Calculated properties

LuKO2 (space group R-3m) | DFT (PBEsol) (remark: doubtful: the cell is unstable against strain in DFT) | elastic tensor component C11 164.4 GPa | elastic tensor component C12 41.81 GPa | elastic tensor component C13 23.45 GPa | elastic tensor component C33 248.7 GPa | elastic tensor component C44 -27.79 GPa
Zn2LaInSi (space group I4mm, #107) | HSE06 hybrid DFT | density of states N(E) averaged over approximately EF ± 0.2 eV 0.269 states/eV per atom
MgHf2Sn (space group P4/mmm, #123) | DFT-LDA (remark: without LO-TO splitting) | highest-frequency Γ mode without LO–TO splitting 271 cm-1
CsOsF6 (space group R-3m, #166) | optB86b-vdW | computed band gap 1.24 eV
ordered SrZn0.5Cd1.5GeSi (space group C2, #5) | HISS | density of states N(E) averaged over approximately EF ± 0.2 eV 0.158 states/eV per atom
HCdOF (space group Pnma) | AM05 | computed band gap 1.87 eV
In7As2Sb5 (space group R3m, #160) | PET-MAD-S 1.6 (machine-learned potential) | volume 33.0 Å3/atom
ordered KMg0.5Cd0.5As (space group P-4m2, #115) | DFT (PBEsol) | wavenumber of the lowest-lying optical phonon at the Brillouin zone centre (negative if imaginary) 84.93 cm-1
SNF (space group P-421c, #114) | HSE06+D3(BJ) | volume 14.8 Å3/atom
ordered Al0.5In0.25Ga0.25P0.25Sb0.75 (space group Amm2, #38) | DFT (PBEsol) | enthalpy of formation -0.10 eV/atom
Ti2PdSb3 (space group P-4m2, #115) | PET-OMAD-S (machine-learned potential) | volume 19.7 Å3/atom
ordered Ba0.25Ca0.25Sr0.5Au2 (space group C2/m, #12) | DFT (PBEsol) | density of states N(E) averaged over approximately EF ± 0.4 eV 0.353 states/eV per atom | maximum zone-centre phonon frequency ω_max of the modelled cell 163.4 cm-1
ordered Ga0.75Al0.25P0.5As0.5 (space group Fmm2, #42), applied [010]–[001] shear of +5.4% | DD-RSH-CAM | computed band gap 1.62 eV
Sr2PbO4 (space group P21/m), at 4 GPa | DFT (PBEsol) | volume 17.0 Å3/atom; vs lab value: Sr2PbO4 (Pbam) at ambient pressure: volume 15.47 Å³/atom (diffraction)
TiRu3 (space group P63/mmc) | DFT (PBEsol) | density of states N(E) averaged over approximately EF ± 0.2 eV 1.155 states/eV per atom
ZrNi5 (space group Cmmm, #65) | r2SCAN meta-GGA | density 8.848 g/cc | avg. NN distance rNN 2.492 Å | unit-cell parameter a 3.665 Å | lattice constant b 10.72 Å | c lattice constant 3.677 Å | average distance from the Ni site to its 12 nearest neighbors 2.566 Å